rhombohedral FeNa4O2F3 in R-3m, no. 166 by r²SCAN+U -> density 3.49 g/cm³, energy above competing phases 16 meV/atom
tetragonal La3BC3 in P4/mmm, no. 123 by r2SCAN -> calculated band gap 0.0 eV
tetragonal Zr2P2SeS in P4mm, no. 99 by r2SCAN -> bulk modulus 46 GPa
monoclinic lithium magnesium borate in C2/c, no. 15 by r2SCAN -> formation energy -2.7 eV/atom
trigonal Co4Li3O8 in P-3m1, no. 164 by r2SCAN -> density 5.11 g/cm³, energy above competing phases 38 meV/atom, cohesive energy 4.70 eV/atom, states at Fermi level 0.17 per eV per atom
orthorhombic tellurium trioxide in Cmcm, no. 63 by r²SCAN+rVV10 -> volume 13 Å³/atom; vs expt.: TeO3 (R-3c): volume 11.35 Å³/atom (diffraction)
YMnIn in Cmcm by r2SCAN -> net magnetic moment 0.0 μB/atom
Dy3Au4Si4 in Immm by r2SCAN -> mass that the first step takes up as O2 4.8 %
alpha-lithium iron phosphate by r²SCAN+U -> formation energy -2.4 eV/atom; vs expt.: formation enthalpy -1616 kJ/mol (high-temperature drop calorimetry)
orthorhombic Sc2B3C5 in Pmc21, no. 26 by PBE -> density 3.34 g/cm³, cohesive energy 7.05 eV/atom, states at Fermi level 0.21 per eV per atom
monoclinic barium zinc pyrophosphate in C2, no. 5 by r2SCAN -> volume 14 Å³/atom; vs expt.: BaZnP2O7 (P-1): volume 13.01 Å³/atom (diffraction)
monoclinic Mn3RbO6 in Cm, no. 8 by r2SCAN -> density 3.95 g/cm³, energy above competing phases -3 meV/atom, cohesive energy 4.82 eV/atom